{"formula": "Pb₄SSe₂Te", "sg": "Imma", "case": "Imma ordering, 62% unlike pairs", "xc": "r2SCAN meta-GGA", "calculated VBM–CBM gap [eV]": 0.4}
{"formula": "Rb₄AgH₅", "sg": "R3̄m", "xc": "DFT (PBEsol)", "calculated VBM–CBM gap [eV]": 0.7}
{"formula": "ordered MnSe₀.₂Te₀.₈", "sg": "I4̄m2", "case": "magnetic moments reversed on every other (110) plane", "xc": "r2SCAN meta-GGA", "calculated VBM–CBM gap [eV]": 2.0}
{"formula": "YZn4Ga", "sg": "Cmmm", "xc": "HSE06 hybrid DFT", "calculated VBM–CBM gap [eV]": 0.0}
{"formula": "ScNbRuIn", "sg": "P4mm", "case": "+0.8% uniaxial strain parallel to [100]", "xc": "mTASK", "calculated VBM–CBM gap [eV]": 0.0}
{"formula": "Ta₃Fe₅", "sg": "R32", "xc": "LAK", "calculated VBM–CBM gap [eV]": 0.0}
{"formula": "Rb₃SbO₄", "sg": "Imm2", "case": "fixed Cs₃SbO₄ cell", "xc": "DFT (PBEsol)", "calculated VBM–CBM gap [eV]": 2.4}
{"formula": "MgPt₂Ni", "sg": "P4/mmm", "case": "FM", "xc": "HSEsol", "calculated VBM–CBM gap [eV]": 0.0}
{"formula": "C₂₈H₁₄Cl₂N₄", "sg": "P1̄", "case": "+2.25% (001) biaxial strain, out-of-plane dimension fixed", "xc": "HSE06+D3(BJ)", "remark": "doubtful: the k-mesh, or the interpolation on it, may be too coarse", "calculated VBM–CBM gap [eV]": 0.2}
{"formula": "C₁₀H₄N₂S₂", "sg": "P2₁/c", "case": "under biaxial strain of +3% in the (010) plane", "xc": "HSE06+D3(BJ)", "calculated VBM–CBM gap [eV]": 2.8}
{"formula": "rutile magnesium fluoride", "sg": "P4₂/mnm", "xc": "GW (G0W0 from PBE)", "calculated VBM–CBM gap [eV]": 11.5, "measured": "band gap 12.4 eV (reflectance)"}
{"formula": "L12 CrPd3", "sg": "Pm-3m", "case": "+0.8% biaxial strain in the (001) plane", "xc": "HSE06 hybrid DFT", "calculated VBM–CBM gap [eV]": 0.0}
{"formula": "Mn2SeTe", "sg": "P3m1", "xc": "r2SCAN meta-GGA", "remark": "not the ground state", "calculated VBM–CBM gap [eV]": 0.7, "measured": "Mn2SeTe (alloy, P63mc): band gap 2.7 eV (film, UV-visible optical transmission)"}
{"formula": "NbZrW2C4", "sg": "P2/m", "case": "on the lattice of HfZrW2C4", "xc": "AM05", "calculated VBM–CBM gap [eV]": 0.0}
{"formula": "Na2PbI4", "sg": "Imma", "case": "Imma order with 46% unlike pairs", "xc": "B1WC", "calculated VBM–CBM gap [eV]": 3.2}
{"formula": "TiNbRh₆In₄", "sg": "Cmmm", "xc": "HSE06 hybrid DFT", "calculated VBM–CBM gap [eV]": 0.0}
{"formula": "CuAl₂Se₄", "sg": "R3̄m", "xc": "HSE06+D3(BJ)", "calculated VBM–CBM gap [eV]": 0.0}
{"formula": "C6H10S6", "sg": "C2", "case": "at 6 GPa", "xc": "DFT-LDA", "calculated VBM–CBM gap [eV]": 1.3}
{"formula": "CoCr₂SnO₆", "sg": "R3", "case": "fixed MnCr₂SnO₆ cell", "xc": "HSE06 hybrid DFT", "calculated VBM–CBM gap [eV]": 3.7}
{"formula": "Ga4AlBAs6", "sg": "P3m1", "case": "+1% biaxial strain in the (11-20) plane", "xc": "HSE06 hybrid DFT", "calculated VBM–CBM gap [eV]": 0.6}
{"formula": "tetragonal SrCuO₂", "xc": "HSE06 hybrid DFT", "calculated VBM–CBM gap [eV]": 0.0, "measured": "SrCuO2 (phase not stated): optical gap 1.8 eV"}
{"formula": "Mo₄Cu₃", "sg": "Fmmm", "case": "fixed Mo₄Ag₃ cell", "xc": "HISS", "calculated VBM–CBM gap [eV]": 0.0}
{"formula": "Cm3CdO4", "sg": "R-3m", "xc": "PBEsol+SOC", "remark": "doubtful", "calculated VBM–CBM gap [eV]": 0.0}
{"formula": "monoclinic gallium(III) selenide", "case": "-0.5% uniaxial strain parallel to [010]", "xc": "GLLB-SC", "calculated VBM–CBM gap [eV]": 2.2, "measured": "unstrained Ga2Se3 (Cc): band gap 2.28 eV (optical absorption edge)"}
{"formula": "MgHg₄S₂Se₃", "sg": "Imm2", "xc": "DFT (PBEsol)", "calculated VBM–CBM gap [eV]": 0.0}
{"formula": "C13H6F3I2N", "sg": "P212121", "case": "at 6 GPa", "xc": "rVV10", "remark": "doubtful: the cell isn't fully relaxed", "calculated VBM–CBM gap [eV]": 1.4}
{"formula": "In5Al3As4Sb4", "sg": "R3m", "xc": "r²SCAN+D3(BJ)-ATM+SOC", "calculated VBM–CBM gap [eV]": 0.0}
{"formula": "Ba₆ZnAu", "sg": "I4/mmm", "xc": "HSE06 hybrid DFT", "calculated VBM–CBM gap [eV]": 0.0}
{"formula": "CsY2TlTe4", "sg": "P-6m2", "case": "+2.4% biaxial strain in the (0001) plane", "xc": "HSE06 hybrid DFT", "calculated VBM–CBM gap [eV]": 1.8}
{"formula": "CsMnBr3", "sg": "P63/mmc", "xc": "HSE06 hybrid DFT", "remark": "not the ground state", "calculated VBM–CBM gap [eV]": 3.5}
{"formula": "RbCuF6", "sg": "R-3m", "xc": "DFT (PBEsol)", "calculated VBM–CBM gap [eV]": 0.4}
{"formula": "TaIr", "sg": "Pnma", "xc": "DFT-LDA", "calculated VBM–CBM gap [eV]": 0.0}